Experimentally, SnTiO3 (R-3) has a highest zone-centre phonon of 706 cm⁻¹ (powder, 300 K, Raman). r²SCAN gives SnTiO₃ (P2₁/m, no. 11) (remark: without LO-TO splitting) a top zone-centre optical mode of 797 cm-1.
r²SCAN gives Ba₂HfZrO₆ (P4/mmm, no. 123) (biaxially strained by -2.4% in the (001) plane) a strain energy per atom of 22.00 meV/atom and a mean biaxial stress (tension positive) of -10.35 GPa.
HSE predicts that La₂CuAl₃ (Cm, no. 8) has a calculated band-gap energy of 0.00 eV.
r²SCAN gives orthorhombic ZnAs (remark: without LO-TO splitting) a top zone-centre optical mode of 260 cm-1.
GGA-PBEsol gives BaSrHf₂O₆ (R3, no. 146) (+1.5% shear deformation between [0001] and [112̄0]) a lowest Γ-point phonon frequency excluding acoustic modes (imaginary reported as negative) of 102.0 cm-1, a mean clamped-ion dielectric constant of 4.061 and a n_avg (long-wavelength limit, mean over directions) of 2.015.
MS0 predicts that InGaAl4P6 (P3m1) has a mean atomic volume of 21.4 Å3/atom.
GGA-PBEsol gives Nb2C (P-3m1) (+2.4% biaxial strain in the (10-10) plane) a DOS near E_F (about ±0.2 eV) of 0.428 states/eV per atom, a Fermi-surface average of v_F of 4.857 10⁵ m/s, a strain energy per atom of 14.18 meV/atom and a mean biaxial stress (tension positive) of 7.025 GPa.
MS0 gives Ba₄Ga₄Al₃Si (I4̄2m, no. 121) (remark: doubtful) a DOS near E_F (about ±0.4 eV) of 0.369 states/eV per atom.
GGA-PBEsol predicts that ZnSiN₂ (R3̄m, no. 166) (at 6 gigapascals) (remark: doubtful) has a c-axis κ_lat at 300 K of 7.861 W m⁻¹ K⁻¹.
PET-MAD-S 1.6 (machine-learned potential) gives Mg₄SnSSe₄ (R3m, no. 160) a G_H of 41.75 GPa, a Young's modulus (Voigt–Reuss–Hill average) of 102.8 GPa, an elastic stiffness c11 of 116.2 GPa, an elastic stiffness c12 of 36.16 GPa, an elastic stiffness c13 of 37.15 GPa and an elastic stiffness c33 of 121.5 GPa.
LDA predicts that KNa₄CuO₂Se (P4/mmm, no. 123) (-1.5% uniaxial strain parallel to [001]) has a strain energy per atom of 1.482 meV/atom and a tension-positive uniaxial stress of -1.667 GPa.
GGA-PBEsol gives AgGaSi₅ (P4/mmm, no. 123) (lattice fixed to that of AgGaAl₅) a DOS near E_F (about ±0.2 eV) of 0.395 states/eV per atom.
r²SCAN gives AgAl₄ (R3̄m, no. 166) (+1% uniaxial strain parallel to [112̄0]) (remark: without LO-TO splitting) a top zone-centre optical mode of 343 cm-1.
HSE gives CdZn₃O₄ (P4̄m2, no. 115) (-0.5% uniaxial strain parallel to [001]) (remark: without LO-TO splitting) a top zone-centre optical mode of 547 cm-1.
GGA-PBEsol predicts that Ca₂CdNSb (P4/mmm, no. 123) (remark: without LO-TO splitting) has a top zone-centre optical mode of 464 cm-1.
HSE predicts that InB₃As₄ (P4̄m2, no. 115) has a lowest Γ-point phonon frequency excluding acoustic modes (imaginary reported as negative) of 59.65 cm-1.